First-principles data

[r²SCAN] monoclinic NbSeSBr2 (C2/m), two-dimensional structure, 2 layers: electron affinity (EA) = 4.4 eV
[TPSS] vacancy-ordered double perovskite Rb2TeCl6 (Fm-3m), neutral Te vacancy, 36-atom cell: calculated widest DOS gap near the Fermi level E_F = 2.772 eV, calculated energy of the lowest unoccupied state relative to the highest occupied state = 0.204 eV [experiment: undoped Rb2TeCl6 (Fm-3m): optical gap 2.38 eV (300 K, diffuse reflectance)]
[PBE+D3(BJ)] trigonal ordered SnS0.5Se1.5 (P3m1), P at the S position, 1 in 4: lattice parameter along the a axis = 3.839 angstrom, cell parameter along the c axis = 11.30 angstrom, average bond length at the dopant site (3 nearest neighbors) = 2.642 angstrom, relative change in volume per atom = -2.887 %
[GGA-PBE] Fe2PtNi (Pmmm), (110) surface, 8.6 Å film: mean density of states in a window of roughly ±0.2 eV centred on E_F = 0.893 states/eV per atom, DOS spin polarization near E_F = -63.99 %, maximum atom-resolved spin moment = 2.934 Bohr magnetons
[HSE06@PBE] monoclinic MgCd2C3N6 (C2/m), (010) face, 15.5 Å film: calculated direct band gap = 3.505 eV
[rev-vdW-DF2] orthorhombic NbW2MoSe8 (Pmm2), neutral missing Se atom (next to 2 Mo and 1 W), 24-atom cell, from the pure elements: formation energy = 3.2 eV
[SCAN] rhombohedral LiAc4HgGe2 (R-3m): mean density of states in a window of roughly ±0.4 eV centred on E_F = 0.803 states/eV per atom
[HSE] Nb2O5, neutral missing O atom (site 4 of 5) in a sheet, 28-atom cell (remark: doubtful): E_vac − E_VBM = 5.3 eV
[GGA-PBEsol] Hf2ZrC3 (P2/m): heat of formation = -1.0 eV per atom
[HSE06@PBE] tetragonal SnF2, (001) face, 6.2 Å film: electron affinity (EA) = 2.6 eV
[WC] rhombohedral ordered PbS0.5Se0.5 (R-3m), (11-20) face, 6.4 Å film (remark: doubtful: it includes the strain energy of another functional's geometry): γ_surf = 0.7 J m⁻²
[GGA-PBEsol] hexagonal Ge3C (P-6m2), (11-20) face, 3.6 Å film: mean density of states in a window of roughly ±0.2 eV centred on E_F = 0.296 states/eV per atom
[r²SCAN] rock-salt ScN, (001) face, 9.0 Å film: calculated direct band gap = 0.379 eV [experiment: bulk ScN (rock-salt, Fm-3m): smallest direct gap 2.1 eV]
[vdW-DF] monoclinic ZrMoTe4 (P2_1/m) (remark: doubtful: it includes the strain energy of another functional's geometry): heat of formation = -0.5 eV per atom
[SevenNet-l3i5 (machine-learned potential)] rhombohedral Ge2SiC (R3m) (remark: doubtful: it relaxed to a cell whose proportions differ from the given one's by over 8%): atomic volume = 16 A^3/atom
[PET-OMat-S (machine-learned potential)] trigonal MnCoS2 (P-3m1): modulus of rigidity (Hill average) = 47.10 GPa, E_VRH = 110.6 GPa, elastic tensor component C11 = 116.4 GPa, elastic tensor component C12 = 23.94 GPa, elastic tensor component C13 = 18.34 GPa, elastic tensor component C33 = 159.3 GPa
[DFT-LDA] orthorhombic Ga3Al2P2As3 (Imm2), (100) face, 4.0 Å film: calculated band gap = 1.9 eV
[GGA-PBE] tetragonal SnSi2 (I4/mmm), (100) face, 5.0 Å film (remark: doubtful): mean density of states in a window of roughly ±0.2 eV centred on E_F = 0.341 states/eV per atom
[MACE-MPA-0 (machine-learned potential)] tetragonal Li4SO (P4/mmm): atomic volume = 12 A^3/atom
[MACE-MPA-0 (machine-learned potential)] tetragonal Sr2Mg3InAg2 (I4mm) (remark: doubtful: the cell and its end members may not have kept one structure): mixing energy relative to SrMg2Ag and SrIn2Ag in the P4/mmm structure = -9.858 meV/atom
[DFT-LDA] orthorhombic HfZr3NbN5 (Imm2): mean density of states in a window of roughly ±0.4 eV centred on E_F = 0.368 states/eV per atom
[DFT-LDA] LiSr2CoN2 (P42/mnm), neutral Li-on-Co antisite, 24-atom cell, from the pure elements (remark: doubtful: it includes the strain energy of another functional's geometry): formation energy = -0.3 eV
[PBE0@PBE] 2H-WTe2: calculated band gap = 1.8 eV [experiment: WTe2 (1T', 6-layer polytype): band gap 0.06 eV (quantum spin Hall monolayer on bilayer graphene/6H-SiC, scanning tunneling spectroscopy)]
[MACE-MPA-0+D3(BJ) (machine-learned potential)] zinc-blende InSb (F-43m), (110) surface, 7.0 Å film: γ_surf = 0.6 J m⁻²